DFT results

crystal & space group & case & measured & functional & remark & result \\
\hline
tetragonal BaTiO3 & P4mm & +3.6% shear strain between [100] and [001] & unstrained BaTiO3 (P4mm): refractive index = 2.4 (average) & AK13 & - & onset of strong absorption (10 per μm) 3.232 eV; reflectance at 589 nm 18.14 %; refractive index at 589 nm 2.484; extinction coefficient at 589 nm 0.000; refractive index at 193 nm 2.047; extinction coefficient at 193 nm 1.054 \\
cubic NbHfBa$_{2}$O$_{6}$ & No. 225 & biaxially strained by +3% in the (111) plane, cell otherwise fixed & - & r²SCAN & - & density of states within about 0.2 eV of the Fermi level 0.269 states/eV per atom; mean in-plane stress, positive in tension 10.90 GPa \\
tetragonal AgCu$_2$Br$_4$ & P-42m & at p = 1 GPa & - & r2SCAN+rVV10 & - & computed band gap 0.0 eV \\
hexagonal Ni$_3$AuIn$_2$ & P6/mmm & -1.6% isotropic strain within the (0001) plane & - & r²SCAN & - & lattice constant a 5.059 Å; lattice constant c 4.412 Å; density 10.23 g/cm³; mean distance to the nearest neighbour 2.568 Å; shortest distance from Au to its first shell of neighbours 2.529 Å; longest distance from Au to its first shell of neighbours 2.529 Å \\
monoclinic CsNaZn$_3$O$_4$ & Cm & - & - & r²SCAN & - & electron effective mass 0.29 electron masses \\
cubic PbTiO$_3$ & - & - & - & optB88-vdW & doubtful & electron effective mass 0.70 electron masses \\
As4Te3 & R-3m & - & - & TM & doubtful: it includes the strain energy of another functional's geometry & formation energy 0.0 eV per atom \\
CS2 & P42/mnm & at 6 GPa & - & r2SCAN+rVV10 & - & electron effective mass 0.67 electron masses \\
orthorhombic BaCaPb & Pnma & at p = 3 GPa & - & PET-OMat-S (machine-learned potential) & - & volume 36 Å³ per atom \\
tetragonal Mn$_2$Pd$_{12}$BiSb & I4/mmm & magnetic moments reversed on every other (101) plane & - & r²SCAN & - & computed band gap 0.0 eV \\
tetragonal BeMnS$_2$ & I-42d & at p = 3 GPa & - & HSE06 & - & computed band gap 3.8 eV \\
monoclinic Zn$_2$SSe & Cm & - & - & r2SCAN+D3(BJ) & - & computed smallest direct gap 2.290 eV \\
monoclinic ScInC$_3$N$_6$ & Cm & in the YScC$_3$N$_6$ lattice & - & GGA-PBEsol & - & computed band gap 1.5 eV \\
Sc3Ag3VTe8 & R-3m & at 6 GPa & - & PBEsol+DMFT & - & largest lasting moment of a d shell in the paramagnet 2.349 μB; largest instantaneous moment of a d shell 2.729 μB \\
hexagonal WTe$_2$ & P-6m2 & -0.5% isotropic strain within the (0001) plane & - & HSE03 & - & computed smallest direct gap 1.311 eV \\
tetragonal MnZn$_2$ & P4/mmm & - & - & PET-OMat-S (machine-learned potential) & not the ground state; without LO-TO splitting & highest zone-center phonon 262 cm⁻¹ \\
rhombohedral Pb$_7$S$_5$Se$_2$ & R-3m & - & - & r²SCAN & doubtful & hole mass (harmonic mean over directions) 0.148 m_e \\
triclinic CH$_7$Ga$_3$O & P-1 & at p = 1.5 GPa & - & HSE06+BSE & - & binding energy of the lowest direct exciton 0.833 eV; energy of the lowest bright exciton 2.602 eV \\
trigonal MgPb$_5$Se$_2$Te$_4$ & P3m1 & - & - & PET-OMat-S (machine-learned potential) & - & formation energy -0.4 eV per atom \\
monoclinic Ba$_6$Se$_4$S & C2/m & +2% isotropic strain within the (100) plane & - & GGA-PBEsol & - & volume 38 Å³ per atom \\
rhombohedral LuAlB$_2$O$_6$ & R-3 & +2.4% isotropic strain within the (0001) plane & - & GGA-PBEsol & - & median energy of the optical transitions 10.93 eV; energy relative to the unstrained cell 13.22 meV/atom; mean in-plane stress, positive in tension 9.462 GPa \\
tetragonal K$_4$Sn$_4$As$_2$BiSb & I4mm & - & - & r²SCAN & - & formation energy -0.3 eV per atom \\
cubic Ti & Fm-3m & - & Ti (P63/mmc): longitudinal speed of sound = 6.07 km/s (polycrystal, 295 K), transverse speed of sound = 3.19 km/s (polycrystal), Debye temperature = 420 K (compiled low-temperature limit) & PET-OMat-S (machine-learned potential) & - & longitudinal speed of sound in a polycrystal 5.333 km/s; transverse speed of sound in a polycrystal 2.727 km/s; elastic Debye temperature 352.1 K \\
C10H12As2O4 & P-1 & - & - & HSE06+D3 & - & electron effective mass 1.63 electron masses \\
hexagonal YRh$_2$Zn$_3$ & P6/mmm & - & - & r²SCAN & - & lattice constant a 5.246 Å; lattice constant c 4.153 Å; density 8.236 g/cm³; mean distance to the nearest neighbour 2.646 Å \\
UReB3 & P63/mmc & +2.4% biaxial strain in the (0001) plane & - & HSE06 & - & density of states within about 0.2 eV of the Fermi level 0.261 states/eV per atom; energy relative to the unstrained cell 25.77 meV/atom; mean in-plane stress, positive in tension 14.85 GPa \\
orthorhombic Pt$_8$Cu$_3$AgGa$_4$ & Immm & at p = 10 GPa & - & r²SCAN & - & longest distance from Cu to its first shell of neighbours 2.925 Å; change in volume -4.202 % \\
tetragonal ErTiSi & P4/nmm & (110) biaxial strain, ε$_∥$ = +2.4%, ε$_⊥$ = 0 & - & GGA-PBEsol & doubtful: the cells may be in different spin or electronic states, so their differences needn't come from the stated change & density of states within about 0.2 eV of the Fermi level 2.632 states/eV per atom; spin polarisation near the Fermi level -65.08 %; energy relative to the unstrained cell -1.819 meV/atom \\
tetragonal La$_2$Li$_3$AlGa$_4$ & P-4m2 & - & - & HSE06 & doubtful: it includes the strain energy of another functional's geometry & formation energy -0.5 eV per atom \\
orthorhombic Ni$_5$Al$_6$ & Immm & - & - & PET-OMat-S (machine-learned potential) & - & bulk modulus 141 GPa \\
černýite (Cu$_2$CdSnS$_4$) & - & under uniaxial strain of -1% in the [100] direction & - & r²SCAN & - & volume 21 Å³ per atom \\
PtAu5 & P-62m & - & - & PET-MAD-S 1.6 (machine-learned potential) & - & volume 17 Å³ per atom \\